Calculated properties

- CsCl-type KI (110) surface, d_slab = 15.4 Å: r²SCAN ionization energy 5.27 eV; vs experimental value: KI (Fm-3m): ionisation energy = 7.19 eV (photoelectric threshold)
- rhombohedral Ir3 Ru1 Se8 (space group R-3): MACE-MPA-0 (machine-learned potential) shear modulus (Hill average) 95.34 GPa, Young's modulus (Hill average) 238.2 GPa, highest zone-centre vibration of the computed cell 247.5 cm⁻¹, energy of mixing from RuSe2 and IrSe2 in the Pa-3 structure -15.96 meV/atom, Poisson's ratio (Hill average) 0.249, longitudinal speed of sound in a polycrystal 5.391 km/s
- orthorhombic Al6 Nb1 Ta1 (space group Cmmm), hafnium-for-niobium substitution, -0.75% (010) epitaxial strain ({001} in tetragonal indexing), dopant fraction 1/4: GGA-PBE density of states within about 0.4 eV of the Fermi level 0.193 states/eV per atom
- trigonal C1 Mo3 N3 Ta1 (space group P3m1): PET-OMat-S (machine-learned potential) bulk modulus 345 GPa
- SmCd (space group Pm-3m): SevenNet-l3i5 (machine-learned potential) volume 27.9 Å³/atom; vs experimental value: volume = 26.81 Å³/atom (diffraction)
- tetragonal Cu2 Sb2 Sr1 (100) surface (space group P4/nmm), d_slab = 9.0 Å: PBEsol+D3(BJ) work function 4.07 eV
- orthorhombic Bi1 Cl1 Se1 (001) surface (space group Pnma), d_slab = 11.2 Å: GGA-PBEsol surface energy 0.10 J/m2
- trigonal C4 Si3 Ta1 (space group P3m1): GGA-PBEsol bulk modulus 216 GPa